{"formula": "ZrW2MoSe3S5", "sg": "Pm", "case": "uniaxial strain ε = -0.5% along [100]", "xc": "r2SCAN+D3(BJ)", "volume per atom [Å³ per atom]": 19.9}
{"formula": "double perovskite Ba2CoMoO6", "xc": "DFT (r2SCAN)", "volume per atom [Å³ per atom]": 13.1, "experiment": "volume = 13.22 Å³/atom (diffraction)"}